DFT results

DFT (LDA) run on rutile GeO₂ (P4₂/mnm, No. 136), shear strain of +3% between the [110] and [001] directions finished: electron band mass = 0.26 mₑ
DFT (r2SCAN) run on simple cubic Sb, P = 4.5 GPa finished: volume = 27.5 A^3/atom [experiment: Sb (Pm-3m) at ambient pressure: volume = 31.55 Å³/atom (diffraction)]
SevenNet-0 (machine-learned potential) run on AuCuSn₈ (C222, No. 21), uniaxial strain ∥ [010]: +1.6%, transverse dimensions constant finished: energy difference ΔE with respect to the unstrained lattice = 1.063 meV/atom, applied uniaxial stress (σ > 0 for tension) = 0.838 GPa
PET-OMAD-S (machine-learned potential) run on In₂AlP₂Sb (Imm2, No. 44), (100) plane strained biaxially by +0.75% (remark: without LO-TO splitting) finished: maximum zone-center phonon frequency (no LO-TO splitting) = 373 1/cm
DFT (PBE) run on GeSc₂S₄ (I4̄m2, No. 119) finished: volume = 20.8 A^3/atom
MACE-MPA-0 (machine-learned potential) run on Co (Fm-3m), +1% biaxial strain in the (110) plane finished: volume = 11.1 A^3/atom [experiment: unstrained Co (Fm-3m): volume = 11.17 Å³/atom (diffraction)]
MACE-MPA-0 (machine-learned potential) run on InGa₅As₅Sb (P3m1, No. 156) (remark: without LO-TO splitting) finished: maximum zone-center phonon frequency (no LO-TO splitting) = 240 1/cm
DFT (PBE) run on La₂Sb (I4/mmm, No. 139) finished: electronic DOS in a window of about ±0.2 eV centered on the Fermi energy = 1.316 states/eV per atom